First-principles data

tetragonal MnPt₃Ni₁₂ (space group P4/mmm, tetragonal)
functional: r²SCAN
speed of sound (shear waves, polycrystal): 2.855 km s⁻¹
θ_D from elastic constants: 418.0 K

tetragonal Ca₂Rh (space group I4/mmm, tetragonal)
functional: HSE06
speed of sound (shear waves, polycrystal): 2.131 km s⁻¹
θ_D from elastic constants: 234.5 K

tetragonal Ba₂HfO₄ (space group I4/mmm, tetragonal), at p = 15 GPa
functional: PBEsol
speed of sound (shear waves, polycrystal): 2.841 km s⁻¹
θ_D from elastic constants: 385.6 K

orthorhombic Li₂TlGaSe₄ (space group Aem2, orthorhombic)
functional: PET-OMAD-S (machine-learned potential)
speed of sound (shear waves, polycrystal): 1.653 km s⁻¹
θ_D from elastic constants: 188.3 K

orthorhombic V₂Pd (space group Cmmm, orthorhombic)
functional: PET-OMAD-S (machine-learned potential)
speed of sound (shear waves, polycrystal): 2.273 km s⁻¹
θ_D from elastic constants: 321.6 K

monoclinic Ca₂Pb₄Se₃S₃ (space group P2/m, monoclinic)
functional: LDA
speed of sound (shear waves, polycrystal): 2.281 km s⁻¹
θ_D from elastic constants: 257.5 K

tetragonal Co₃Ni₂ (space group P4/mmm, tetragonal)
functional: PBEsol
speed of sound (shear waves, polycrystal): 3.587 km s⁻¹
θ_D from elastic constants: 545.2 K

orthorhombic La₂YBiO₄Te₂ (space group Amm2, orthorhombic)
functional: r²SCAN
speed of sound (shear waves, polycrystal): 2.097 km s⁻¹
θ_D from elastic constants: 253.1 K

tetragonal RuGa₂ (space group P4/mmm, tetragonal)
functional: PBEsol
speed of sound (shear waves, polycrystal): 3.008 km s⁻¹
θ_D from elastic constants: 391.8 K
lab value: RuGa2 (orthorhombic TiSi2 type, Fddd): Debye temperature = 450 K (ceramic, from elastic constants, ultrasonic pulse echo)

Sc2TaCo (space group Imm2)
functional: PBEsol
speed of sound (shear waves, polycrystal): 2.690 km s⁻¹
θ_D from elastic constants: 342.6 K

TiZr6Bi (space group P3)
functional: MACE-MPA-0 (machine-learned potential)
speed of sound (shear waves, polycrystal): 2.037 km s⁻¹
θ_D from elastic constants: 239.6 K

orthorhombic MgIr₂Sn₂ (space group Pmmn, orthorhombic)
functional: PBEsol
speed of sound (shear waves, polycrystal): 2.225 km s⁻¹
θ_D from elastic constants: 279.8 K